DFT results

We ran DFT (PBEsol) on YGdCuO4 (Cmcm, orthorhombic) and found that its density is 7.216 g/cm³, its mean distance to the nearest neighbour is 2.099 Å, its lattice constant a is 5.428 Å, its lattice constant b is 11.68 Å, its lattice constant c is 5.428 Å and its mean distance from the Y site to its 8 nearest neighbours is 2.420 Å.
We ran DFT (PBEsol) on wurtzite InN (P6_3mc, hexagonal) and found that its lowest optical phonon at the zone centre (negative if imaginary) is 83.64 cm⁻¹.
When Ti3CN2 (C2/m, monoclinic) (C2/m order) is calculated with PET-OMAD-S (machine-learned potential), the volume is 9.5 Å³ per atom.
We ran HSE06@PBE on ordered Hf0.75Zr0.25O2 (P-4m2, tetragonal) and found that its theoretical band gap is 6.40 eV.
We ran rev-vdW-DF2 on PbWS2Se2 (P2/m, monoclinic) (-1.6% uniaxial strain along [001]) (remark: doubtful) and found that its density of states within about 0.2 eV of the Fermi level is 0.335 states/eV per atom.
We ran PW91 on Fe2PtNi (Pmm2, orthorhombic) and found that its theoretical band gap is 0.00 eV.
We ran HSE06@PBE on a sheet of WS2 (+0.8% biaxial strain in its plane) and found that its ionization potential is 5.89 eV.
We ran DFT (PBE) on Pb2GeS3 (P-3m1, trigonal) (-1.2% biaxial strain in the (0001) plane) and found that its energy relative to the unstrained cell is 1.982 meV/atom and its mean in-plane stress, positive in tension is -1.076 GPa.
We ran DFT (PBE) on MgZn3SnO6 (R3m, rhombohedral) (-1% uniaxial strain along [1-100]) and found that its lattice constant a is 3.362 Å, its lattice constant c is 41.12 Å, its density is 5.346 g/cm³, its mean distance to the nearest neighbour is 2.018 Å, its shortest distance from Zn to its first shell of neighbours is 2.006 Å and its longest distance from Zn to its first shell of neighbours is 2.301 Å.
Experimentally, BN (cubic (c-BN), F-43m) has a shear modulus of 405 GPa. Experimentally, BN (hexagonal, P63/mmc) has a Young's modulus of 33.9 GPa (ceramic, 296 K, hot-pressed, anisotropic, perpendicular direction). When BN (P-6m2, hexagonal) is calculated with DFT-LDA, the shear modulus (Hill average) is 103.8 GPa and the Young's modulus (Hill average) is 254.3 GPa.
Measurements on CoSi (P213) find a formation enthalpy of -95 kJ/mol (give or take 0.021, at 298 K, by Knudsen effusion mass spectrometry). We ran SevenNet-l3i5 (machine-learned potential) on B20 CoSi (P213) and found that its energy of formation is -0.63 eV per atom.
When a two-dimensional crystal of GeSe (on the lattice of GeS) is calculated with DFT (PBEsol), the mean distance to the nearest neighbour is 2.521 Å, the height between the outermost atoms is 2.700 Å and the mean distance from the Se site to its 3 nearest neighbours is 2.586 Å.
When TaSi3C2Ge2 (Cm, monoclinic) is calculated with PET-OMAD-S (machine-learned potential), the energy of formation is 0.07 eV per atom.
When GaSi2VO8 (I-4m2, tetragonal) is calculated with DFT (PBE), the volume is 9.6 Å³ per atom.
When Ti2TaNbN4 (R3m, rhombohedral) (+1.6% biaxial strain in the (0001) plane) is calculated with PET-OMAD-S (machine-learned potential), the volume is 10.0 Å³ per atom.
When a sheet of WSe2 (-0.5% biaxial strain in its plane) is calculated with r2SCAN+rVV10, the electron affinity is 3.57 eV.
When BaSrRu2O6 (P4/mmm) is calculated with SevenNet-0 (machine-learned potential), the volume is 13.0 Å³ per atom.
When ordered Ge0.5Si0.5O2 (I-4, tetragonal) (on the lattice of SnSiO4) is calculated with DFT (PBE) (remark: without LO-TO splitting), the top optical phonon is 973 cm⁻¹.
When PbSrTi2O6 (P-6m2) is calculated with SevenNet-l3i5 (machine-learned potential), the volume is 14.0 Å³ per atom.
When InGaNSb (R3m) (+0.8% biaxial strain in the (0001) plane) is calculated with DFT (PBEsol), the volume is 21.7 Å³ per atom.
When LaSn2 (Cmce, orthorhombic) is calculated with PBE+D3(BJ), the energy of formation is -0.58 eV per atom.
We ran DFT (PBEsol) on BiSb (R3m, rhombohedral) (remark: doubtful: the gap is so narrow that the bands may be crossed or inverted) and found that its theoretical smallest direct gap is 0.358 eV.
We ran DFT (PBEsol) on Hg2Zn2SeSTe2 (P3m1, trigonal) (-1.5% uniaxial strain along [0001]) and found that its mean transverse strain is 0.437 %.
When SbBN2 (R3m, rhombohedral) is calculated with PET-OMat-S (machine-learned potential), the volume is 10.8 Å³ per atom.
We ran GLLB-SC on AlIn2Ga3N6 (Cm, monoclinic) (+0.5% uniaxial strain along [100]) and found that its hole mass (harmonic mean over directions) is 0.450 m_e.
Experimentally, SiO2 (quartz, P3121) at ambient pressure has a refractive index of 1.55 (visible range) and a size of the birefringence of 0.0091 (single crystal, at 600 nm). Experimentally, SiO2 (α-quartz, P3121) at ambient pressure has an electronic permittivity of 2.4. When α-quartz SiO2 (P3_221, trigonal) (at 1.5 GPa) is calculated with DFT-LDA, the lowest optical phonon at the zone centre (negative if imaginary) is 133.5 cm⁻¹, the mean electronic relative permittivity is 2.585, the long-wavelength refractive index (mean over directions) is 1.608 and the birefringence (extraordinary less ordinary index) is 0.011.
We ran DFT-LDA on BaSO4 (Cmcm, orthorhombic) and found that its mean electron mass is 0.49 electron masses.
When FeMo2 (P-3m1) (P-3m1 order with 42% unlike pairs) is calculated with r2SCAN+rVV10, the theoretical band gap is 0.00 eV.
When CuZn2AlSe4 (I-42m, tetragonal) is calculated with DFT-LDA, the bulk modulus is 74 GPa.
We ran DFT (PBEsol) on GeSi2N4 (Pm, monoclinic) (-3% biaxial strain in the (100) plane) and found that its theoretical smallest direct gap is 3.849 eV.
Experiment gives unstrained SnS2 (2H, P-3m1) a band gap of 2.2 eV (indirect). When SnS2 (I-42d, tetragonal) (+1.2% shear strain between [001] and [110]) is calculated with DFT-LDA, the theoretical band gap is 1.41 eV.
When Pb2GeSiO8 (P3) is calculated with DFT-LDA, the mean electron mass is 0.61 electron masses.